First-principles data

formula & symmetry & system & functional & remark & result & experiment \\
\hline
ordered MoAs$_{0.5}$P$_{0.5}$ & No. 31 & - & r2SCAN+SOC & - & cell volume per atom 15.4 Å³/atom & - \\
LiTiRhSi & No. 216 & - & LDA & - & enthalpy of formation -0.87 eV per atom & - \\
Mn$_{6}$InGaC$_{2}$ & No. 225 & +2% uniaxial deformation along [001] & HISS & - & net spin moment 2.41 μ_B/atom & - \\
In$_{2}$GaAsBi$_{2}$ & No. 119 & using the In$_{2}$GaAsSb$_{2}$ cell parameters & r2SCAN & - & min. optical phonon freq. at Γ (imag. as negative) 24.16 cm⁻¹ & - \\
SrPdAuAg & No. 119 & - & PET-MAD-S 1.6 (machine-learned potential) & - & cell volume per atom 20.6 Å³/atom & - \\
tetragonal BaPbO3 & I4/mcm & - & r2SCAN & - & cell volume per atom 15.8 Å³/atom & BaPbO3 (C2/m): volume 15.47 Å³/atom (diffraction) \\
rock-salt ZrN & Fm-3m & -1.2% uniaxial strain along [001] & r2SCAN & - & basal-plane ρλ 6.707 10⁻¹⁶ Ω m²; ρλ along the c-axis 6.577 10⁻¹⁶ Ω m²; strain energy per atom 2.940 meV/atom; uniaxial stress (tension positive) -6.660 GPa & - \\
MgNa$_{2}$SnSSe$_{3}$ & No. 8 & using the MgAg$_{2}$SnSSe$_{3}$ cell parameters & PBEsol & without LO-TO splitting & highest optical phonon frequency at Γ 350 cm⁻¹ & - \\
CuTlTe$_{2}$ & No. 122 & - & LDA & - & cell volume per atom 30.3 Å³/atom & - \\
InO & No. 139 & - & SG4 & - & calculated minimum direct band gap 0.576 eV & - \\
SrZrO$_{3}$ & No. 11 & - & r2SCAN & - & static k value 7.8 & SrZrO3 (Pnma): static permittivity 38 (ceramic, 293 K, at 1 MHz) \\
In$_{2}$GeS & No. 122 & - & PET-MAD-S 1.6 (machine-learned potential) & - & K$_{0}$ 55 GPa & - \\
LiLaTe$_{2}$ & No. 166 & - & HSE06 & - & calculated bandgap energy 1.61 eV & - \\
PtAl$_{4}$ & No. 139 & using the CoAl$_{4}$ cell parameters & PBEsol & - & nearest-neighbor distance averaged over all atoms 2.673 Å; ⟨d$_{NN}$⟩ (Pt site, 12-fold coordination) 2.668 Å & - \\
Cs$_{2}$Li$_{4}$AsSb & No. 25 & - & r2SCAN & - & enthalpy of formation -0.71 eV per atom & - \\
LaEuPo$_{2}$ & No. 123 & - & PBEsol+U & - & calculated bandgap energy 0.00 eV & - \\
Mg$_{2}$HgZn$_{2}$Se$_{5}$ & No. 119 & - & r2SCAN & - & static k value 10.8 & - \\
B$_{2}$NP & No. 26 & (001) in-plane biaxial strain of +3.6% & LDA & - & cell volume per atom 9.0 Å³/atom & - \\
TiTaCu & No. 129 & at a pressure of 6 GPa & HSE06 & - & electronic DOS in a window of about ±0.2 eV centered on the Fermi energy 0.701 states/eV per atom & - \\
InSbO4 & I41/amd & on the lattice of InPO4 & LDA & - & calculated bandgap energy 2.21 eV & - \\
V$_{2}$SiO$_{5}$ & No. 141 & -1.5% uniaxial deformation along [001] & PBEsol & - & min. optical phonon freq. at Γ (imag. as negative) 115.3 cm⁻¹ & - \\
BeCdSe$_{2}$ & No. 26 & - & HSE06 & doubtful: it includes the strain energy of another functional's geometry & enthalpy of formation -0.79 eV per atom & - \\
Al5N2P3 & R3m & - & HSEsol & - & calculated minimum direct band gap 0.536 eV; m$_{h}$* (harmonic average over directions) 0.396 m₀ & - \\
Te$_{3}$SeO$_{8}$ & No. 6 & - & SCAN+rVV10 & doubtful: the cell and its end members may not have kept one structure & SeO$_{2}$–TeO$_{2}$ mixing energy (Pmc21 endmembers as reference) 1.594 meV/atom & - \\
GaAlBP$_{3}$ & No. 156 & (0001) in-plane biaxial strain of +0.75% & rSCAN & - & cell volume per atom 17.8 Å³/atom & - \\
K$_{2}$Mg$_{2}$Si$_{2}$O$_{7}$ & No. 162 & at a pressure of 3 GPa & PBEsol & - & min. optical phonon freq. at Γ (imag. as negative) 137.3 cm⁻¹ & - \\
Ga3BN4 & P-43m & - & LDA & - & enthalpy of formation -0.72 eV per atom & - \\
NaAgCdSiS$_{2}$Se$_{2}$ & No. 1 & - & PBEsol & - & cell volume per atom 24.0 Å³/atom & - \\
ordered MoS$_{0.5}$Se$_{1.5}$ & No. 12 & - & BEEF-vdW & - & electronic DOS in a window of about ±0.4 eV centered on the Fermi energy 0.524 states/eV per atom & - \\
CoV & No. 221 & - & r2SCAN & - & electronic DOS in a window of about ±0.2 eV centered on the Fermi energy 0.503 states/eV per atom; Fermi velocity averaged over the Fermi surface 3.117 10⁵ m/s; spin polarization near the Fermi level 68.29 %; maximum local spin moment 1.551 μB & - \\
InGa$_{4}$As$_{4}$Bi & No. 44 & - & PET-MAD-S 1.6 (machine-learned potential) & - & enthalpy of formation -0.31 eV per atom & - \\
TaZrC & No. 157 & - & r2SCAN & - & theoretical density 10.30 g/cm³; nearest-neighbor distance averaged over all atoms 2.226 Å; a-axis lattice constant 5.564 Å; cell length c 5.127 Å; ⟨d$_{NN}$⟩ (Zr site, 3-fold coordination) 2.318 Å & - \\